First-principles data

PBEsol gives TiSnSi2O8 [Pmmm] an aggregate shear-wave velocity VS of 5.025 km s⁻¹ and a Debye temperature from elastic wave velocities of 782.6 K.
r²SCAN predicts that SnGe [P63mc] has an aggregate shear-wave velocity VS of 2.502 km s⁻¹ and a Debye temperature from elastic wave velocities of 269.6 K.
PBE gives InAl2P2As [P3m1] an aggregate shear-wave velocity VS of 3.235 km s⁻¹ and a Debye temperature from elastic wave velocities of 374.2 K.
PET-MAD-S 1.6 (machine-learned potential) predicts that HfTiVN3 [P-3m1] (P-3m1 order with 33% unlike pairs) has an aggregate shear-wave velocity VS of 3.991 km s⁻¹ and a Debye temperature from elastic wave velocities of 614.4 K.
PBE gives BaAg2ZrTe4 [Cmm2] an aggregate shear-wave velocity VS of 1.252 km s⁻¹ and a Debye temperature from elastic wave velocities of 126.5 K.
PBEsol predicts that LuYAl2O6 [Imm2] has an aggregate shear-wave velocity VS of 3.857 km s⁻¹ and a Debye temperature from elastic wave velocities of 594.1 K.
r²SCAN gives ThGa [Cmcm] (on the lattice of ThAl) an aggregate shear-wave velocity VS of 2.159 km s⁻¹ and a Debye temperature from elastic wave velocities of 237.8 K.
PBEsol predicts that TiO2 [P3221] has an aggregate shear-wave velocity VS of 2.405 km s⁻¹ and a Debye temperature from elastic wave velocities of 298.0 K. In the lab, TiO2 (phase not stated) shows a transverse speed of sound of 5.13 km/s (298 K) and a Debye temperature of 758 K (approximate).
PET-MAD-S 1.6 (machine-learned potential) predicts that HfZrH4 [Imma] (remark: doubtful: it relaxed to a cell whose proportions differ from the given one's by over 8%) has an aggregate shear-wave velocity VS of 1.720 km s⁻¹ and a Debye temperature from elastic wave velocities of 278.4 K.
PET-OMat-S (machine-learned potential) gives HfZrN2 [P-3m1] (P-3m1 order with 38% unlike pairs) an aggregate shear-wave velocity VS of 3.691 km s⁻¹ and a Debye temperature from elastic wave velocities of 533.9 K.
PBEsol predicts that GaAl2B2As5 [Imm2] has an aggregate shear-wave velocity VS of 3.472 km s⁻¹ and a Debye temperature from elastic wave velocities of 431.6 K.
LDA predicts that SiSn [P63mc] has an aggregate shear-wave velocity VS of 2.925 km s⁻¹ and a Debye temperature from elastic wave velocities of 324.6 K.
PBE+D3(BJ) gives orthorhombic BaCl2 [Pnma] an aggregate shear-wave velocity VS of 1.772 km s⁻¹ and a Debye temperature from elastic wave velocities of 192.6 K.
PBEsol predicts that cuprite Cu2O (remark: doubtful) has an aggregate shear-wave velocity VS of 0.950 km s⁻¹ and a Debye temperature from elastic wave velocities of 138.8 K. In the lab, it shows a Debye temperature of 181 K (from elastic constants).
PBE gives CuIrAl [Pmmm] an aggregate shear-wave velocity VS of 2.483 km s⁻¹ and a Debye temperature from elastic wave velocities of 324.6 K.
r²SCAN predicts that Sb [Im-3m] has an aggregate shear-wave velocity VS of 1.876 km s⁻¹ and a Debye temperature from elastic wave velocities of 209.0 K. As measured, Sb (R-3m) has a Debye temperature of 211 K (low-temperature value). As measured, Sb (α-As type, R-3m) has a transverse speed of sound of 1800 m/s.